Computed values

Within rev-vdW-DF2, Al$_{2}$B$_{4}$N$_{5}$P [Cm] is found to have a conduction-band effective mass of 0.79 m0.

Co$_{3}$PdSi$_{4}$ [R3] was studied in r²SCAN+rVV10, where its calculated energy gap equals 0.00 eV.

HfZrW$_{2}$Cr$_{2}$ [Imm2] (+1.6% uniaxial deformation along [010], cell otherwise fixed) was studied in SevenNet-0 (machine-learned potential), where its strain energy per atom equals 4.091 meV atom⁻¹ and its uniaxial tensile stress (negative in compression) equals 4.744 GPa.

Within PET-MAD-S 1.6+D3(BJ) (machine-learned potential), TiSiC$_{2}$ [R3m] (+2% equibiaxial strain in (0001), other strain components zero) is found to have a strain energy per atom of 12.71 meV atom⁻¹ and a ⟨σ$_{∥}$⟩ (tension positive) of 8.361 GPa.

Within r2SCAN meta-GGA, LiBiF6 [R-3] (remark: doubtful) is found to have a direction-averaged hole mass m$_{h}$ (harmonic mean) of 6.717 m0.

Within PET-OMAD-S (machine-learned potential), Sb$_{3}$As [R$\bar{3}$m] ((0001)-plane biaxial strain: +3%) is found to have a lowest zone-center optical phonon frequency (negative if imaginary) of 55.48 cm⁻¹.

Zr$_{2}$W$_{3}$N$_{5}$ [R$\bar{3}$m] was studied in DFT (PBE), where its mean atomic volume equals 11.0 Å³ per atom.

Within PBE+D3(BJ), ordered InSe$_{0.5}$S$_{0.5}$ [Cm] is found to have an energy relative to the Cm ordering with 39% unlike pairs of 2.198 meV atom⁻¹.

Within PET-OMat-S (machine-learned potential), La$_{2}$GaAl$_{2}$As [Imm2] ((001)-plane biaxial strain: +1.6%) is found to have a mean atomic volume of 24.4 Å³ per atom.

Within r2SCAN meta-GGA, TaNb$_{2}$N$_{3}$ [Pmn2$_{1}$] ((001)-plane biaxial strain: +1.6%) is found to have a maximum first-shell Nb–neighbour separation r$_{max}$ of 2.262 Å and a strain perpendicular to the (001) plane of -0.856 %.

HfSi2O6 [C222] (at 12 GPa) was studied in DFT (PBEsol), where its conduction-band effective mass equals 0.63 m0.

ScHfCr$_{4}$ [P$\bar{3}$m1] was studied in DFT (PBE), where its lattice parameter a equals 5.031 Å and its c-axis length equals 8.135 Å.

Rb3Mn2VO8 [P-3m1] was studied in r2SCAN meta-GGA, where its largest local spin magnetic moment μ$_{spin}$ equals 2.560 μ_B.

SnSi7Ge8 [P-4m2] (+3% shear strain between [001] and [100]) was studied in B3LYP, where its calculated smallest valence-to-conduction band gap at the same k-point equals 1.411 eV.

CdZn$_{3}$S$_{2}$Te$_{2}$ [Cmm2] (+2% equibiaxial strain in (010), other strain components zero) was studied in HSE06@PBE, where its calculated energy gap equals 1.46 eV.

In$_{3}$Ga$_{2}$AlAs$_{6}$ [Cm] was studied in DFT-LDA, where its heat of formation equals -0.27 eV atom⁻¹.

Within GLLB-SC, B1 sodium iodide is found to have a calculated energy gap of 6.74 eV. In the lab, NaI (Fm-3m) shows an optical gap of 5.6 eV (lowest absorption peak).

Within DFT (PBEsol), a 2D sheet of ordered NbS$_{0.5}$Se$_{1.5}$ (constrained to the Re$_{2}$SSe$_{3}$ lattice) is found to have a mean nearest-neighbour (NN) spacing of 2.502 Å, a vertical distance between the top and bottom atoms of 3.589 Å and a d$_{avg}$ (Nb site to first-shell neighbours) of 2.702 Å.

Within r2SCAN meta-GGA, scandium sesquioxide (Sc$_{2}$O$_{3}$) [C2/m] (-3.6% uniaxial deformation along [001], cell otherwise fixed) is found to have a conduction-band effective mass of 3.22 m0.

TaCuAl$_{2}$ [I4/mmm] was studied in DFT (PBE), where its lattice parameter a equals 3.814 Å, its c-axis length equals 8.600 Å, its mass per unit volume equals 7.923 g/cc, its mean nearest-neighbour (NN) spacing equals 2.697 Å, its shortest Cu nearest-neighbour distance equals 2.697 Å and its maximum first-shell Cu–neighbour separation r$_{max}$ equals 2.874 Å.

AgSn [R-3m] (on the lattice of AgAl) was studied in DFT (PBEsol), where its mean nearest-neighbour (NN) spacing equals 2.769 Å and its average distance from the Sn site to its 12 nearest neighbors equals 2.841 Å.

Within DFT (PBE), TiSi3O8 [C2/m] is found to have a direction-averaged hole mass m$_{h}$ (harmonic mean) of 1.510 m0.

ordered TiGa$_{0.5}$Al$_{0.5}$ [Cmmm] (+0.75% uniaxial deformation along [010]) was studied in DFT (PBEsol), where its mean density of states in a window of roughly ±0.2 eV centred on E$_{F}$ equals 0.846 states/eV per atom, its mean Fermi speed equals 3.211 10⁵ m/s, its strain energy per atom equals 0.323 meV atom⁻¹ and its uniaxial tensile stress (negative in compression) equals 0.925 GPa.

SnSi$_{5}$Ge$_{6}$ [C2] was studied in DFT (PBEsol), where its heat of formation equals 0.04 eV atom⁻¹.

Within PET-MAD-S 1.6 (machine-learned potential), TaNb$_{2}$ZrN$_{4}$ [R3m] is found to have a K$_{0}$ of 238 GPa.

Within vdW-DF2, PbSnSeTe [P4/mmm] ((001)-plane biaxial strain: -3%) is found to have a mean atomic volume of 34.0 Å³ per atom.

cinnabar-type mercury(II) selenide ((0001)-plane biaxial strain: +0.5%) was studied in PBE+D3(BJ), where its lattice parameter a equals 4.306 Å, its c-axis length equals 9.743 Å, its mass per unit volume equals 8.904 g/cc, its mean nearest-neighbour (NN) spacing equals 2.562 Å, its shortest Se nearest-neighbour distance equals 2.562 Å and its maximum first-shell Se–neighbour separation r$_{max}$ equals 2.562 Å. Measurements on unstrained HgSe (cubic, F-43m) find a density of 8.21 g/cm³ (298 K).

Within TPSS, CaBi$_{2}$Pb [P4/mmm] (+1% uniaxial deformation along [100], cell otherwise fixed) is found to have a mean density of states in a window of roughly ±0.2 eV centred on E$_{F}$ of 0.585 states/eV per atom, a mean Fermi speed of 6.880 10⁵ m/s, a strain energy per atom of 0.378 meV atom⁻¹ and a uniaxial tensile stress (negative in compression) of 0.491 GPa.

cubic tungstia (-2% uniaxial deformation along [110]) was studied in vdW-DF-C09, where its direction-averaged hole mass m$_{h}$ (harmonic mean) equals 1.617 m0, its strain energy per atom equals 3.889 meV atom⁻¹ and its uniaxial tensile stress (negative in compression) equals -4.461 GPa.

Within MACE-MPA-0 (machine-learned potential), Ta$_{5}$CrC$_{6}$ [Cmmm] is found to have a lowest zone-center optical phonon frequency (negative if imaginary) of -63.06 cm⁻¹.

Within DFT (PBEsol), Ta$_{2}$WMo$_{2}$C$_{5}$ [P3m1] (+3% equibiaxial strain in (0001), other strain components zero) is found to have a mean density of states in a window of roughly ±0.2 eV centred on E$_{F}$ of 0.436 states/eV per atom, a strain energy per atom of 43.53 meV atom⁻¹ and a ⟨σ$_{∥}$⟩ (tension positive) of 21.41 GPa.

Within r2SCAN meta-GGA, NaBiRu$_{2}$O$_{6}$ [P4/mmm] is found to have a mean atomic volume of 11.9 Å³ per atom.